Simulation summary

Calculations on Au6Bi3Te2Se (Cm) (on the lattice of Au6Sb3Te2Se) with DFT-PBEsol (remark: without LO-TO splitting) yield a top optical phonon of 159 cm⁻¹.
With GFN1-xTB (tight binding), we obtain for Ge6SiC (P3m1) (+1.5% biaxial strain in the (0001) plane) (remark: without LO-TO splitting) a top optical phonon of 541 cm⁻¹.
Calculations on ordered Mg$_{0.125}$Cd$_{0.875}$S$_{0.125}$Se$_{0.875}$ (P3m1, trigonal) (under biaxial strain of -1.5% in the (0001) plane) with DFT-PBEsol (remark: without LO-TO splitting) yield a top optical phonon of 307 cm⁻¹.
With DFT-HSE06, we obtain for Heusler AlNi$_2$Ta (under biaxial strain of -0.5% in the (001) plane) (remark: without LO-TO splitting) a top optical phonon of 306 cm⁻¹.
Calculations on 2H-NbS$_2$ with GFN1-xTB (tight binding) (remark: doubtful: it relaxed to a cell whose proportions differ from the given one's by over 8%; without LO-TO splitting) yield a top optical phonon of 352 cm⁻¹. Experiment gives NbS2 (3-layer polytype, R3m) a highest zone-centre phonon of 450 cm⁻¹ (Raman spectroscopy).
With DFT-PBEsol, we obtain for the lead cadmium telluride PbCd$_2$Te$_3$ (Imm2, orthorhombic) (remark: without LO-TO splitting) a top optical phonon of 147 cm⁻¹.
Calculations on Pt$_2$Pd$_3$ intermetallic (I4/mmm, tetragonal) (under biaxial strain of +0.5% in the (110) plane) with DFT-r2SCAN (remark: without LO-TO splitting) yield a top optical phonon of 201 cm⁻¹.
With DFT-PBEsol, we obtain for TaNb3Ni2 (Amm2) (remark: without LO-TO splitting) a top optical phonon of 256 cm⁻¹.
Calculations on BaCaSnBi (Pmmm) with rev-vdW-DF2 (remark: without LO-TO splitting) yield a top optical phonon of 137 cm⁻¹.
With PET-OMat-S (machine-learned potential), we obtain for MgCeSn intermetallic (I4/mmm, tetragonal) (remark: without LO-TO splitting) a top optical phonon of 215 cm⁻¹.
Calculations on the magnesium aluminum selenide Mg$_2$Al$_2$Se$_5$ (P$\bar{3}$m1, trigonal) with rev-vdW-DF2 (remark: without LO-TO splitting) yield a top optical phonon of 460 cm⁻¹.
Calculations on Sn3ZnSe4 (Amm2) (on the lattice of Cd3ZnSe4) with PET-OMat-S (machine-learned potential) (remark: without LO-TO splitting) yield a top optical phonon of 215 cm⁻¹.
With DFT-PBEsol, we obtain for the tungsten hafnium oxide WHfO$_4$ (Imm2, orthorhombic) (remark: without LO-TO splitting) a top optical phonon of 863 cm⁻¹.
With DFT-r2SCAN, we obtain for Co3Zn (P-6m2) (remark: without LO-TO splitting) a top optical phonon of 281 cm⁻¹.
With PET-OMat-S+D3(BJ) (machine-learned potential), we obtain for HfZrSnSe6 (P312) (-1% biaxial strain in the (0001) plane) (remark: without LO-TO splitting) a top optical phonon of 241 cm⁻¹.
Calculations on B$_2$CO (I$\bar{4}$2d, tetragonal) (10 GPa) with DFT-r2SCAN (remark: without LO-TO splitting) yield a top optical phonon of 1263 cm⁻¹.